Computed values

Q: What does BEEF-vdW give for Ag2PbSeTe2 (space group Cmc21, orthorhombic) (on the lattice of Ag2SnSeTe2)?
A: The calculated band gap is 0.00 eV.

Task: estimate the MACE-MPA-0 (machine-learned potential) result for Zr6AlO (space group R-3, rhombohedral).
Answer: lowest optical phonon frequency at Γ (imaginary shown as negative) 61.57 1/cm

Q: What does r2SCAN meta-GGA give for TiCo7 (space group Fm-3m) (remark: doubtful)?
A: The net magnetization is 1.31 μB/atom.

Q: What does HSE06 hybrid DFT give for Ni2GeSb (space group P-6m2, hexagonal)?
A: The calculated band gap is 0.00 eV.

Task: estimate the r2SCAN meta-GGA result for V2Co3 (space group I4/mmm, tetragonal) (at 16 GPa).
Answer: average DOS within approximately ±0.2 eV of the Fermi level 0.770 states/eV per atom, spin polarization around the Fermi energy -12.26 % and maximum site-projected spin moment 1.553 μB

Task: estimate the revTPSS result for TiIr6Rh (space group Fm-3m).
Answer: calculated band gap 0.00 eV

Task: estimate the r2SCAN meta-GGA result for Na2Cu2ZrTe4 (space group C2/m).
Answer: average DOS within approximately ±0.2 eV of the Fermi level 0.115 states/eV per atom

Experiment gives unstrained AlN (P63mc) a volume of 10.43 Å³/atom (diffraction).
Task: estimate the PET-MAD-S 1.6+D3(BJ) (machine-learned potential) result for AlN (space group P42/mnm, tetragonal) (-1% biaxial strain in the (110) plane).
Answer: volume per atom 10.6 Å^3/atom